DFT results

1. Sn2OF2 [C2/m], gap: G0W0, wavelength: 589, thickness: 500: r2SCAN with independent particles and G0W0's gap spread of the absorption onset energy E_onset between polarisations 0.38 eV, absorption coefficient at 589 nm 0.00 per μm, high-frequency dielectric constant ε_∞ in the independent-particle approximation 3.77, ν_d 21.0
2. tetragonal RbK₃BH₄ [P-4m2, #115]: phonons alone in r2SCAN, at 300 K mean free path of conduction electrons at 300 K with the r2SCAN meta-GGA 25.8 nm
3. Pt2InSb [P-3m1]: DFT (r2SCAN) ρ(300 K) 14.5 μΩ cm
4. tetragonal CsTlPo₄ [P4/mmm, #123], wavelength: 633, thickness: 10: PBE, for the best-conducting or the mean polarisation lowest plasmon excitation energy (polarization-averaged or polarized along the best-conducting direction) 9.89 eV
5. cubic WTc [Pm-3m, #221]: a learned potential, which relaxed it where DFT didn't MLIP-relaxed volume 15.01 Å^3/atom, MLIP formation energy of the MLIP-relaxed structure 0.068 eV atom⁻¹, energy relative to competing phases after MLIP-only relaxation 68 meV/atom
6. IrTe2 [C2/m]: r2SCAN+rVV10 magnetic moment per atom 0.00 Bohr magnetons per atom
7. tetragonal ThOs₂Ge₂ [I4/mmm, #139]: linear response in r2SCAN electron-phonon coupling constant λ 0.39
8. tetragonal TbNi₂CuSi₆ [P4/nmm, #129]: DFT (r2SCAN) formation energy -0.41 eV atom⁻¹
9. CrTe2Cl [Cmcm]: r2SCAN+rVV10 formation energy -0.70 eV atom⁻¹
10. rhombohedral NaSnP [R3m, #160]: hybrid DFT (HSE06) calculated band gap E_g 0.98 eV; vs experiment: NaSnP (P63mc): optical gap = 0.95 eV (from a Tauc plot for an indirect gap, at an unstated temperature, by diffuse reflectance)
11. tetragonal Y₂Tl₃O₂ [I4/mmm, #139]: r2SCAN+rVV10 V/N 21.2 Å^3/atom
12. rhombohedral KInO₂ [R-3m, #166]: r2SCAN, of the electrons alone index of refraction (n) 1.898, birefringence Δn 0.169
13. orthorhombic LiCuAl [Pnma, #62]: DFT-LDA magnetic moment per atom 0.00 Bohr magnetons per atom
14. trigonal MgAlTe₂I [P3m1, #156]: r2SCAN+rVV10 V/N 31.9 Å^3/atom
15. monoclinic MoO₂F₂ (molybdenum dioxydifluoride) [Cc, #9]: DFT (r2SCAN) (remark: without LO-TO splitting) highest phonon wavenumber at q = 0 (without LO–TO splitting) 1034 1/cm
16. monoclinic NaSbO₂ (sodium metaantimonite) [C2/c, #15]: DFT (r2SCAN) maximum eigenvalue of the hole effective-mass tensor 3.13 m_0, energy separation between the highest and second-highest valence bands at the VBM k-point 1.06 eV, closest approach in energy of the next band to the lowest conduction band in the vicinity of the CBM 1.59 eV, minimum VB1–VB2 splitting over states near the VBM 0.71 eV
17. cubic HfOS (hafnium oxysulfide) [P2₁3, #198]: rev-vdW-DF2 calculated band gap E_g 2.79 eV
18. trigonal NaZn₂ScO₄ [P-3m1, #164]: a calculation of effective masses (r2SCAN on HSE06's structure, without spin-orbit coupling) minimum eigenvalue of the hole effective-mass tensor 1.27 m_0, maximum eigenvalue of the hole effective-mass tensor 11.45 m_0, energy separation between the highest and second-highest valence bands at the VBM k-point 0.00 eV, closest approach in energy of the next band to the lowest conduction band in the vicinity of the CBM 1.23 eV, minimum VB1–VB2 splitting over states near the VBM 0.00 eV
19. RbTaO3 [R-3]: hybrid DFT (HSE06) calculated band gap E_g 6.04 eV
20. tetragonal ZrSiSe (zirconium silicon selenide) [P4/nmm, #129]: phonons alone in r2SCAN, at 300 K mean free path of conduction electrons at 300 K with the r2SCAN meta-GGA 39.5 nm
21. trigonal platinum dibismuthide [P31m, #157]: r2SCAN+rVV10 magnetic moment per atom 0.00 Bohr magnetons per atom
22. orthorhombic CaBeI₄ [Pmn2₁, #31]: r2SCAN+rVV10 magnetic moment per atom 0.00 Bohr magnetons per atom
23. tetragonal TaIn₃ [I4/mmm, #139]: DFT (r2SCAN) formation energy 0.16 eV atom⁻¹
24. tetragonal Ni₂RhSb [P4/mmm, #123]: DFT (PBE) V/N 13.9 Å^3/atom